Computed values

Compound & Symmetry & System & experiment & Functional & Remark & Result \\
\hline
MnI2 & #164 & at a pressure of 2 GPa & - & rev-vdW-DF2 & not the ground state & net magnetic moment 1.67 μB/atom \\
Cd4S2SeTe & #6 & at a pressure of 1 GPa & - & PBEsol & - & lattice constant a 6.972 Å; lattice constant b 4.260 Å; lattice constant c 7.365 Å; density 5.468 g/cm³; mean distance to the nearest neighbour 2.560 Å; shortest distance from Te to its first shell of neighbours 2.734 Å \\
MgHgS2 & P-4m2 & - & - & PBE & - & density 4.825 g/cm³; mean distance to the nearest neighbour 2.501 Å; lattice constant a 4.156 Å; lattice constant c 5.760 Å; mean distance from the Mg site to its 4 nearest neighbours 2.472 Å \\
tetragonal perovskite PbTiO3 & - & - & volume 12.63 Å³/atom (diffraction) & PBEsol & - & volume 12.6 Å³/atom \\
LiTaO3 & #127 & - & - & PBE & - & energy relative to the R3c structure 90.84 meV/atom \\
hcp Y & #194 & - & - & AM05 & without LO-TO splitting & highest zone-center phonon frequency 158 cm-1 \\
LaFeO2S & P4/mmm & - & - & PW91 & - & density of states within about 0.2 eV of the Fermi level 0.628 states/eV per atom; spin polarisation near the Fermi level -62.13 % \\
VNbAs2Cl2 & #10 & - & - & r²SCAN & doubtful: it includes the strain energy of another functional's geometry & formation energy -0.80 eV/atom \\